PdAl3 [Pnma] by r2SCAN meta-GGA -> magnetic moment per atom 0.00 μ_B/atom
Sr2Ir [P-3m1] by DFT (PBE) -> magnetic moment per atom 0.00 μ_B/atom
Ti2NbMoCu2 [P4mm] by r2SCAN meta-GGA -> magnetic moment per atom 0.00 μ_B/atom
Cs3AlS3 [C2/m] by r2SCAN meta-GGA -> magnetic moment per atom 0.00 μ_B/atom
TaVO5 [P21/c] by r2SCAN+rVV10 -> magnetic moment per atom 0.00 μ_B/atom
Cs3SbO4 [P21/m] by r2SCAN meta-GGA -> magnetic moment per atom 0.00 μ_B/atom
L12 ErAl3 by r2SCAN meta-GGA (remark: 4f moments left out) -> magnetic moment per atom 0.00 μ_B/atom; vs observed: saturation moment per atom 1.163 μB (in a saturating field, 2 K, SQUID magnetometry)
Na2Tl2OBr2 [I4/mmm] by rev-vdW-DF2 -> magnetic moment per atom 0.00 μ_B/atom
RbAlO2 [I-42d] by r2SCAN meta-GGA -> magnetic moment per atom 0.00 μ_B/atom
NpPd5Al2 [I4/mmm] by r2SCAN meta-GGA -> magnetic moment per atom 0.00 μ_B/atom
half-Heusler TiFeSb by r2SCAN meta-GGA -> magnetic moment per atom 0.33 μ_B/atom
EuScS2 [R-3m] by r2SCAN meta-GGA -> magnetic moment per atom 0.00 μ_B/atom
LaBO3 [Pnma] by r2SCAN meta-GGA -> magnetic moment per atom 0.00 μ_B/atom
BaPtCd [P4/nmm] by r2SCAN+rVV10 -> magnetic moment per atom 0.00 μ_B/atom
La2Ni2Zn [Immm] by r2SCAN meta-GGA -> magnetic moment per atom 0.00 μ_B/atom
W2MoSe6 [Cmcm] by r2SCAN+rVV10 -> magnetic moment per atom 0.00 μ_B/atom